Within HSE06 hybrid DFT, tetragonal K2CdTiO4 [I-4] (remark: doubtful: it relaxed to a cell whose proportions differ from the given one's by over 8%) is found to have a B0 of 48 GPa. Within MEAM (force field), Pt5Cu [Amm2] is found to have a B0 of 253 GPa. orthorhombic Ba4Zr4O11 [Amm2] was studied in MACE-MPA-0 (machine-learned potential) (remark: doubtful), where its B0 equals 128 GPa. Within MACE-MPA-0 (machine-learned potential), tetragonal SrMnNiAs2 [I-4m2] (remark: doubtful: it relaxed to a cell whose proportions differ from the given one's by over 8%) is found to have a B0 of 53 GPa. rhombohedral YOBr [R-3m] (fixed YOCl cell) was studied in PET-OMAD-S+D3(BJ) (machine-learned potential), where its B0 equals 95 GPa. Within PET-OMat-S (machine-learned potential), TiMoCo3Ga3 [P-4m2] is found to have a B0 of 163 GPa. monoclinic ScAg5 [C2/m] was studied in HSE06 hybrid DFT, where its B0 equals 86 GPa. Within DFT (PBEsol), Ru2MoAl7Co [Cm] is found to have a B0 of 161 GPa. Within MACE-MPA-0 (machine-learned potential), orthorhombic SrPdPt2O6 [Cmmm] is found to have a B0 of 150 GPa. hexagonal RbInAsH [P6_3mc] was studied in DFT-LDA, where its B0 equals 34 GPa. tetragonal NbCo3Ge2 [P4/mmm] was studied in SevenNet-0 (machine-learned potential), where its B0 equals 183 GPa. trigonal Mo3Ir2NiSi3 [P3m1] was studied in DFT (PBEsol), where its B0 equals 204 GPa. YPd2 [Fd-3m] was studied in DFT (PBEsol), where its B0 equals 138 GPa. Within SevenNet-0 (machine-learned potential), α-AgAlO2 is found to have a B0 of 148 GPa. Within MACE-MPA-0 (machine-learned potential), cubic Fe4Ti3Si [Im-3m] is found to have a B0 of 203 GPa. Within MACE-MPA-0 (machine-learned potential), trigonal TiSi3TaC5 [P3m1] is found to have a B0 of 185 GPa. monoclinic SnGe [P2_1] was studied in r2SCAN meta-GGA, where its B0 equals 47 GPa. orthorhombic Hf2CrMoN2 [Amm2] was studied in PET-OMat-S (machine-learned potential), where its B0 equals 211 GPa. Within rVV10, C5H4Cl2OS2 [C2/c] (on the lattice of C5H4Br2OS2) is found to have a B0 of 10 GPa. Within r2SCAN meta-GGA, Ta3W2 [C2/m] is found to have a B0 of 244 GPa. Measurements on Ta0.6W0.4 (alloy, Im-3m) find a bulk modulus of 237.9 GPa (298 K, ultrasonic pulse superposition). Ti2Sn [P63/mmc] was studied in DFT (PBEsol), where its B0 equals 125 GPa. trigonal CaMgAg2Al2 [P-3m1] was studied in SevenNet-0 (machine-learned potential) (remark: doubtful: it relaxed to a cell whose proportions differ from the given one's by over 8%), where its B0 equals 49 GPa. monoclinic Ga2Al4Sb5As [Cm] was studied in PET-MAD-S 1.6 (machine-learned potential), where its B0 equals 53 GPa. Within PET-MAD-S 1.6 (machine-learned potential), MoSi2-type Au2Al [I4/mmm] is found to have a B0 of 130 GPa.